## K2AgSb (Cmcm), Se substituting for Sb, 12.5% Se
DFT (r2SCAN) results
unit-cell parameter a: 10.39 Å
unit cell dimension b: 8.352 Å
c lattice constant: 6.236 Å
average distance from the impurity site to the 2 nearest atoms: 2.683 Å
relative change in volume per atom: -1.208 %

## double perovskite InO6ReSr2
hybrid DFT (HSE06) results
unit-cell parameter a: 5.685 Å
unit cell dimension b: 5.763 Å
c lattice constant: 9.802 Å
mass density: 7.232 g/cm³
mean nearest-neighbour (NN) spacing: 2.084 Å
β angle of the conventional unit cell: 125.1 °
measured: a = 5.705, b = 5.706 Å (295 K, neutron powder diffraction, on the paper's own axes)

## Ta2O5 (tantalum pentoxide) (Cmmm, #65), Se(O) defect (site 3 of 3), sublattice concentration 1/30
hybrid DFT (HSE06) results
unit-cell parameter a: 3.815 Å
unit cell dimension b: 13.23 Å
c lattice constant: 3.820 Å
average distance from the impurity site to the 2 nearest atoms: 2.566 Å
relative change in volume per atom: 0.329 %

## ZrNb4Mn5 (P4/mmm)
DFT (PBEsol) results
unit-cell parameter a: 3.045 Å
c lattice constant: 15.29 Å
mass density: 8.637 g/cm³
mean nearest-neighbour (NN) spacing: 2.617 Å
minimum nearest-neighbour distance: 2.587 Å